Simulation summary

Within mBEEF, Ga$_{2}$AlSb$_{2}$As in #44 is found to have an energy of formation of -0.31 eV/atom. MnFePd in #107 was studied in DFT-PBEsol (remark: not the ground state), where its bulk modulus equals 163 GPa. Within r²SCAN+rVV10, copper(I) oxide in #63 is found to have a volume of 12.8 Å³/atom. In the lab, Cu2O (Pn-3m) shows a volume of 12.97 Å³/atom (diffraction). Within DFT-r2SCAN, LuO3 in Cmcm (-2% biaxial strain in the (001) plane) (remark: without LO-TO splitting) is found to have a top optical phonon of 1200 cm-1. Within SG4, HgHCl in #1 is found to have a mean electronic relative permittivity of 4.007 and a long-wavelength refractive index (mean over directions) of 2.002. NiPtAl$_{2}$ in #123 (+1.6% uniaxial strain parallel to [001]) was studied in DFT-PBEsol, where its volume equals 13.2 Å³/atom. Within r²SCAN+D3(BJ), CsAlTe2 in C2/c is found to have a computed band gap of 2.43 eV. Cs$_{2}$AuCuSe$_{2}$ in #12 was studied in r²SCAN+D3(BJ)-ATM, where its computed smallest direct gap equals 1.709 eV.